Computed values

## magnesium palladium antimonide (Mg2Pd3Sb) (space group #164), ε_biax = -2.4% in the (0001) plane
HSEsol results
atomic volume: 15.6 Å3/atom

## monoclinic SrC2
evGW0@r2SCAN results
calculated VBM–CBM gap: 4.53 eV

## InScMo2O8 (space group P-3m1)
PBEsol results
K_0: 38 GPa

## intermetallic VAu (space group #65)
BEEF-vdW results
near-Fermi-level density of states (DOS, window half-width ≈ 0.2 eV): 1.176 states/eV per atom
mean Fermi speed: 2.442 10⁵ m/s

## manganese gallium tin silicide (Mn6GaSn2Si3) (space group #65), at a pressure of 4 GPa
r2SCAN results
calculated VBM–CBM gap: 0.00 eV

## potassium thallium tantalum selenide (K2TlTaSe4) (space group #121), ε_biax = -3.6% in the (001) plane
PBEsol results
atomic volume: 28.9 Å3/atom

## CdAsO2Cl (space group #11)
SevenNet-0+D3(BJ) (machine-learned potential) results
K_0: 47 GPa

## cadmium silicide (CdSi) (space group #63)
HSE06 results
remark: doubtful: it includes the strain energy of another functional's geometry
E_form: 0.30 eV/atom

## intermetallic MgYZn2In (space group #119)
r2SCAN results
softest optical mode frequency at q = 0 (negative if unstable): 92.69 1/cm

## intermetallic YZn2Al2 (space group #139)
PBEsol results
near-Fermi-level density of states (DOS, window half-width ≈ 0.2 eV): 0.263 states/eV per atom
G_VRH: 55.71 GPa
VRH-averaged elastic modulus E: 138.4 GPa
elastic constant C11: 149.8 GPa
elastic constant C12: 46.74 GPa
elastic constant C13: 67.11 GPa

## intermetallic Pd4ZnCuAl2 (space group #65)
PBEsol results
atomic volume: 13.6 Å3/atom

## Pd2La2GeAs (space group #187), at a pressure of 2 GPa
PET-OMAD-S (machine-learned potential) results
remark: without LO-TO splitting
ω_max(Γ): 211 1/cm

## intermetallic ScPt2Cd (space group #119)
PBEsol results
atomic volume: 16.6 Å3/atom

## intermetallic Zr2Ta3Ir (space group #166)
r2SCAN results
ρ_0 × λ (∥ c): 16.67 10⁻¹⁶ Ω m²

## Pt6Te3Se (space group #146)
PBEsol results
E_form: -0.19 eV/atom

## γ-Si3N4 (space group #227), uniaxial strain ∥ [111]: +3%
PET-OMat-S (machine-learned potential) results
atomic volume: 8.6 Å3/atom
observed: unstrained Si3N4 (P63/m): volume = 10.39 Å³/atom (150 K, diffraction)